First-principles data

1. ZnZr5 (P-62m): OFR2 average volume per atom 21.3 A^3/atom
2. ZnTiGa2 (P4/mmm): PET-MAD-S 1.6 (machine-learned potential) (remark: without LO-TO splitting) highest phonon wavenumber at q = 0 (without LO–TO splitting) 262 cm-1
3. C40 CrSi2 (P6222), at 5 gigapascals: DFT (r2SCAN) cell length a 4.333 Å, length of lattice vector c 6.275 Å, mass per unit volume 5.280 g/cc, nearest-neighbor distance averaged over all atoms 2.436 Å, shortest Si–X distance (X in the first shell) 2.435 Å, longest Si–X distance (X = first-shell neighbor) 2.506 Å; vs measured: CrSi2 (P6222) at ambient pressure: density = 4.99 g/cm³ (298 K, X-ray density); CrSi2 (hexagonal, P6222) at ambient pressure: a = 4.431, c = 6.371 Å
4. MgO2Zn (P63mc): hybrid DFT (HSE06) theoretical direct band gap 3.301 eV; vs measured: MgO2Zn (alloy, P63mc): band gap = 4.5 eV (film)
5. Cd3MgS7Zn3 (R3m): r2SCAN+D4 average volume per atom 22.2 A^3/atom
6. GaH4InNa2 (Amm2): PBEsol+D3 theoretical direct band gap 1.089 eV
7. HfO6TiZn2 (R3): DFT-PBEsol hole effective mass (harmonic mean over directions) 2.164 m0, shear modulus (VRH average) 77.63 GPa, E_VRH 206.0 GPa, second-order elastic constant C11 325.4 GPa, second-order elastic constant C12 165.6 GPa
8. MnFeO3 (R3): WC theoretical electronic band gap 0.00 eV
9. AgH5Rb4 (R-3m): hybrid DFT (HSE06) E_f 0.04 eV per atom
10. Sc3Si2Zn4 (P-62m): PET-MAD-S 1.6 (machine-learned potential) K0 94 GPa
11. HfPt4Se9Te (P3m1): GFN1-xTB (tight binding) (remark: doubtful: it relaxed to a cell whose proportions differ from the given one's by over 8%) average volume per atom 20.0 A^3/atom
12. AgGa2In3S4Se4 (P-4): PET-OMat-S (machine-learned potential) transverse sound velocity vt of the polycrystalline aggregate 1.848 km s⁻¹, elastic Debye temperature θD 204.9 K
13. Al8As7P (R3m): DFT-PBEsol lowest q = 0 optical phonon frequency ν_opt (minus sign if imaginary) 36.34 cm-1, average ε∞ 9.347, average lattice thermal conductivity at 300 K 47.24 W m⁻¹ K⁻¹, lattice thermal conductivity perpendicular to the c axis at 300 K 51.76 W m⁻¹ K⁻¹, lattice thermal conductivity κL along c at 300 K 38.20 W m⁻¹ K⁻¹, direction-averaged lattice contribution to the thermal conductivity at 300 K with every element isotopically pure 47.24 W m⁻¹ K⁻¹
14. ILa2O4Tm (P4/mmm): DFT-PBEsol magnetic moment 0.25 μB/atom
15. wurtzite MgTe (P63mc), at 4 gigapascals: sX-LDA theoretical electronic band gap 3.42 eV; vs measured: MgTe (β, wurtzite, P63mc) at ambient pressure: band gap = 3.49 eV (direct)
16. LaLuO6Y2 (P3m1), biaxially strained by -0.5% in the (0001) plane: hybrid DFT (HSE06) average volume per atom 13.9 A^3/atom
17. N4Ti3 (R-3m): DFT-PBEsol K0 235 GPa; vs measured: N4Ti3 (I-43d): bulk modulus = 290 GPa (X-ray P-V equation of state in a diamond anvil cell)
18. CuLaN (P4/nmm): DFT-PBEsol theoretical electronic band gap 0.00 eV
19. AgAlGaNi (P4mm): DFT (r2SCAN) mass per unit volume 7.745 g/cc, nearest-neighbor distance averaged over all atoms 2.563 Å, cell length a 2.868 Å, length of lattice vector c 6.861 Å, mean distance between the silver site and the 14 closest atoms 2.939 Å
20. C2Ge5Ta2Zr (I4/mmm): r2SCAN+SOC E_f 0.86 eV per atom
21. F4Na2O2W (C2/m): r2SCAN0+SOC theoretical electronic band gap 5.41 eV
22. Au4BrClK6 (I4/mmm): MACE-MPA-0 (machine-learned potential) (remark: without LO-TO splitting) highest phonon wavenumber at q = 0 (without LO–TO splitting) 137 cm-1
23. YScZn2Ga2 (P-3m1): DFT-PBEsol ρ0λ within the basal plane 12.46 10⁻¹⁶ Ω m², ρλ product along [001] 25.07 10⁻¹⁶ Ω m², Poisson's ratio (Voigt–Reuss–Hill average) 0.206, longitudinal wave speed cL in a polycrystal 5.285 km s⁻¹, transverse sound velocity vt of the polycrystalline aggregate 3.214 km s⁻¹, elastic Debye temperature θD 402.2 K
24. rhombohedral Al4C3 (R-3m), biaxially strained by -3% in the (10-10) plane: DFT (r2SCAN) cell length a 3.351 Å, length of lattice vector c 24.18 Å, mass per unit volume 3.125 g/cc, nearest-neighbor distance averaged over all atoms 1.923 Å, shortest C–X distance (X in the first shell) 1.870 Å, longest C–X distance (X = first-shell neighbor) 2.202 Å; vs measured: unstrained Al4C3 (R-3m): a = 3.33, c = 24.89 Å (X-ray diffraction); unstrained Al4C3 (hexagonal, R-3m): density = 2.95 g/cm³ (298 K)